First-principles data

- zirconium ditelluride (ZrTe₂) in P3̄m1, trigonal: PBE+D3(BJ) V/N 28.4 Å³ per atom
- Sc₂Cd₃SnO₈ in Cm, monoclinic, +1% [001] uniaxial strain: SevenNet-0+D3(BJ) (machine-learned potential) V/N 14.1 Å³ per atom
- CdZn4SSe4 in R3m, +0.75% uniaxial strain along [0001]: PBE V/N 24.1 Å³ per atom
- PbSnTe₂ in R3̄m, rhombohedral: LDA V/N 31.1 Å³ per atom
- BaSnZr₂O₆ in Amm2, orthorhombic: PBE V/N 15.1 Å³ per atom
- Cu3Se2 in P-421m: PBEsol V/N 16.9 Å³ per atom; vs expt.: volume 17.54 Å³/atom (diffraction)
- W₃MnNi₂C in Fd3̄m, cubic: PBE V/N 12.3 Å³ per atom
- KYTi₂O₆ in I4̄2m, tetragonal: MACE-MPA-0+D3(BJ) (machine-learned potential) V/N 11.4 Å³ per atom
- Bi2Te3-type indium(III) telluride: r²SCAN+D3(BJ) V/N 30.9 Å³ per atom; vs expt.: In2Te3 (F-43m): volume 35.18 Å³/atom (diffraction)
- CsAuBr₂Cl in Cm, monoclinic: PBEsol V/N 31.8 Å³ per atom
- GaAl₆P₇ in I4̄m2, tetragonal: PBEsol V/N 20.4 Å³ per atom
- PbSi₃C₃Sn in P3m1, trigonal: r²SCAN+rVV10 V/N 15.1 Å³ per atom
- zirconium diselenide (ZrSe₂) in P4₂/nmc, tetragonal: GFN1-xTB (tight binding) V/N 23.8 Å³ per atom
- Hf₂ZrTiO₈ in C222, orthorhombic, +1% (001) biaxial strain: r2SCAN V/N 13.5 Å³ per atom
- rock-salt InAs in Fm-3m: PBEsol V/N 22.6 Å³ per atom; vs expt.: InAs (F-43m): volume 27.79 Å³/atom (diffraction)
- MgZn2SeTe2 in P3m1: revPBE+D3 V/N 28.5 Å³ per atom
- Zn₃CdSn₂O₈ in Pm, monoclinic, -3.6% [001] uniaxial strain: PBEsol V/N 11.8 Å³ per atom
- LiNbSe₃ in C2/m, monoclinic: PBE V/N 23.0 Å³ per atom
- Ni₈CO in P4/mmm, tetragonal, magnetic moments reversed on every other (100) plane: PBEsol V/N 10.1 Å³ per atom
- PTaO₄ in Cmmm, orthorhombic: r2SCAN (remark: doubtful: it relaxed to a cell whose proportions differ from the given one's by over 8%) V/N 9.5 Å³ per atom
- Ti₃Mo₂Cu₅ in P3m1, trigonal, at 15 GPa: PET-OMat-S (machine-learned potential) V/N 13.2 Å³ per atom
- Al₅P₄As in Imm2, orthorhombic, -2% [100] uniaxial strain: PET-MAD-S 1.6 (machine-learned potential) V/N 20.8 Å³ per atom
- SiC in P3m1: PET-MAD-S 1.6 (machine-learned potential) V/N 10.4 Å³ per atom; vs expt.: SiC (R3m): volume 10.33 Å³/atom (diffraction)
- copper(I) oxide (Cu₂O) in Pn3̄m, cubic: MACE-MPA-0 (machine-learned potential) V/N 13.2 Å³ per atom; vs expt.: volume 12.96 Å³/atom (diffraction)